DFT results

Crystal  Symmetry  System  experiment  Method  Result
AlB2-type B2Hf  -  ε_[1-100] = +2%, uniaxial  unstrained B2Hf (P6/mmm): a = 3.142, c = 3.476 Å, density 11.2 g/cm³ (ceramic, bulk density)  DFT-r2SCAN  lattice constant a 3.180 Å; lattice constant c 3.461 Å; density 11.08 g/cm³; mean distance to the nearest neighbour 2.046 Å; shortest distance from B to its first shell of neighbours 1.814 Å; longest distance from B to its first shell of neighbours 1.850 Å
Al5GaN5As  P1  +2.4% biaxial strain in the (001) plane  -  DFT-HSE06  lattice constant a 4.720 Å; lattice constant b 5.727 Å; lattice constant c 6.447 Å; density 3.880 g/cm³; mean distance to the nearest neighbour 1.962 Å; shortest distance from N to its first shell of neighbours 1.912 Å
monoclinic Fe3MnN4  Pc  -  -  DFT-PBEsol  lattice constant a 5.061 Å; lattice constant b 5.998 Å; lattice constant c 5.060 Å; density 6.307 g/cm³; mean distance to the nearest neighbour 1.795 Å; β of the conventional cell 107.3 °
Ba3Ge2Si2  Immm  -  -  DFT-r2SCAN  lattice constant a 4.192 Å; lattice constant b 5.092 Å; lattice constant c 19.25 Å; density 4.958 g/cm³; mean distance to the nearest neighbour 2.884 Å; shortest distance from Ge to its first shell of neighbours 2.495 Å
orthorhombic AuIr2Lu2Mg3Y  Amm2  -  -  DFT-r2SCAN  lattice constant a 4.003 Å; lattice constant b 12.64 Å; lattice constant c 7.260 Å; density 9.878 g/cm³; mean distance to the nearest neighbour 2.801 Å
cubic Fe7Mn4RhSi4  P-43m  -  -  DFT-PBEsol  lattice constant a 5.573 Å; density 7.923 g/cm³; mean distance to the nearest neighbour 2.383 Å
orthorhombic AlCaGaPd5  Cmcm  -  -  DFT-r2SCAN  lattice constant a 5.847 Å; lattice constant b 14.79 Å; lattice constant c 5.858 Å; density 8.768 g/cm³; mean distance to the nearest neighbour 2.649 Å
tetragonal Co8Fe2NbW  P-4m2  -  -  DFT-PBEsol  lattice constant a 4.588 Å; lattice constant c 12.99 Å; density 10.45 g/cm³; mean distance to the nearest neighbour 2.402 Å; shortest distance from Co to its first shell of neighbours 2.258 Å; longest distance from Co to its first shell of neighbours 2.329 Å